crystal, symmetry, system, functional, remark, result, experiment
SrMnRuAs2, "F222, No. 22", -, SevenNet-0 (machine-learned potential), not the ground state, Debye temperature (elastic) 221.4 K, -
HfSnTe4, "P3m1, No. 156", -, HSE06+D3(BJ), -, lowest q = 0 optical phonon frequency ν_opt (minus sign if imaginary) 22.90 1/cm, -
HgGeF6, "R-3, No. 148", -, LDA (VWN), -, calculated VBM–CBM gap 2.56 eV, -
Li3VO4, "I-42m, No. 121", -, DFT (r2SCAN), -, static relative permittivity 6.5, "Li3VO4 (Pmn21): static permittivity 6.65 (powder, microwave dielectric measurement)"
Ag2Tl, Cm, on the lattice of Ag2Al, DFT (r2SCAN), -, mean nearest-neighbour (NN) spacing 2.775 Å; mean distance d_avg of the 12 nearest atoms from the Tl site 2.881 Å, -
Sr6S5Te, C2/m, on the lattice of Ba6S5Te, GW (G₀W₀@r2SCAN), -, calculated Eg (direct) 4.006 eV, -
Zr8Co2NiPd, "P422, No. 89", -, PET-OMat-S (machine-learned potential), without LO-TO splitting, maximum zone-center phonon frequency (no LO-TO splitting) 206 1/cm, -
RuCu7, "P4/mmm, No. 123", -, DFT (r2SCAN), -, bulk resistivity at room temperature 21.3 μΩ·cm, -
ScInCl4Br2, C2, -, r2SCAN+D3(BJ), -, effective mass of electrons 1.22 m₀, -
Al2RuCu, "Fm-3m, No. 225", on the lattice of Ti2RuCu, DFT (r2SCAN), -, density of states within about 0.2 eV of the Fermi energy 0.418 states/eV per atom; mean carrier speed at the Fermi energy 6.785 10⁵ m/s; polarization-averaged intraband plasma energy 6.185 eV; orientation-averaged ρλ product 9.538 10⁻¹⁶ Ω m², -
KNa2Au3SbP, R3m, "+1.6% biaxial strain in the (0001) plane, other dimensions held", DFT-PBEsol, -, strain energy per atom 2.727 meV/atom; ⟨σ∥⟩ (tension positive) 1.076 GPa, -
SrMg2Ti2O7, "Imm2, No. 44", -1% uniaxial strain along [100], hybrid DFT (HSE06), -, calculated Eg (direct) 4.633 eV, -
Ca4H6BrCl, "C2/m, No. 12", +1.5% biaxial strain in the (010) plane, hybrid DFT (HSE06), -, calculated VBM–CBM gap 2.53 eV, -
MgZr3N, "Pmmm, No. 47", -2.4% uniaxial strain along [100], DFT-PBEsol, -, average volume per atom 18.3 Å^3/atom, -
In5P2AsN2, "R3m, No. 160", -, DFT (r2SCAN), -, calculated density 5.605 g/cm³; mean nearest-neighbour (NN) spacing 2.344 Å; cell length a 3.938 Å; lattice parameter c 48.91 Å; mean distance d_avg of the 4 nearest atoms from the N site 2.294 Å, -
LaIrAl3, "I4mm, No. 107", -, SevenNet-0 (machine-learned potential), doubtful: it relaxed to a cell whose proportions differ from the given one's by over 8%, formation energy -0.76 eV per atom, -
Mg5ZnO6, P-4m2, -, DFT-PBEsol, -, lowest q = 0 optical phonon frequency ν_opt (minus sign if imaginary) 132.5 1/cm; orientation-averaged phonon thermal conductivity at 300 K 25.62 W/(m·K); phonon thermal conductivity κph in the plane normal to c at 300 K 24.34 W/(m·K); lattice thermal conductivity in the c direction at 300 K 28.17 W/(m·K); directionally averaged lattice thermal conductivity at 300 K without isotope scattering 26.89 W/(m·K), -
Ta2Al, P63/mmc, -, DFT (LDA), -, formation energy -0.11 eV per atom, "Ta2Al (P42/mnm): formation enthalpy -34.2 kJ/mol (298 K, Knudsen effusion mass spectrometry)"
ZrSi3C4, "P-4m2, No. 115", -, SevenNet-0 (machine-learned potential), without LO-TO splitting, maximum zone-center phonon frequency (no LO-TO splitting) 820 1/cm, -
wurtzite ZnO, P63mc, "-3% biaxial strain in the (10-10) plane, other dimensions held", WC, -, calculated VBM–CBM gap 0.77 eV, "unstrained ZnO (wurtzite, P63mc): band gap 3.2 eV"
In3Ga3Sb2P4, "Cm, No. 8", +1.6% biaxial strain in the (001) plane, DFT (r2SCAN), -, longest Sb bond length in the first coordination shell 2.843 Å; strain component in the direction normal to (001) -1.248 %, -
ordered PtSe1.2Te0.8, "P3m1, No. 156", "+2.25% uniaxial strain along [11-20], other dimensions held", vdW-DF3-opt2, -, density of states within about 0.4 eV of the Fermi energy 0.352 states/eV per atom, -
Cd4S2SeTe, "I-42m, No. 121", -, Stillinger-Weber (force field), -, polycrystalline shear modulus in the Voigt-Reuss-Hill approximation 31.54 GPa; E_VRH 79.20 GPa; c11 88.45 GPa; c12 36.29 GPa; c13 37.07 GPa; c33 88.16 GPa, -
LaYBi2, "R-3m, No. 166", -0.5% biaxial strain in the (10-10) plane, DFT (r2SCAN), without LO-TO splitting, maximum zone-center phonon frequency (no LO-TO splitting) 160 1/cm, -
CaGa2Si2, P63/mmc, -, DFT-PBEsol, -, B0 60 GPa, -
In3Ga2AlAs6, "C222, No. 21", -, r2SCAN+D3(BJ)-ATM, -, harmonic mean of the directional hole effective masses 0.110 m₀, -
ZrRuFeSi, "F-43m, No. 216", -, DFT-PBEsol, doubtful: the gap is so narrow that the bands may be inverted, harmonic mean of the directional hole effective masses 0.211 m₀, -
AgAlB4, Immm, -, hybrid DFT (HSE06), doubtful: it includes the strain energy of another functional's geometry, formation energy 0.32 eV per atom, -
YSc3Ga2N6, "P2/m, No. 10", on the lattice of YSc3In2N6, HISS, -, calculated Eg (direct) 2.131 eV, -
MgTi2Au3, "P4/mmm, No. 123", -, HISS, -, calculated VBM–CBM gap 0.00 eV, -
BTe, P-3m1, -, AFQMC, -, cohesive energy (E_coh) 4.080 eV per atom, -
LaPtIn3, "I4mm, No. 107", +2% biaxial strain in the (001) plane, DFT (r2SCAN), -, lowest q = 0 optical phonon frequency ν_opt (minus sign if imaginary) 28.68 1/cm, -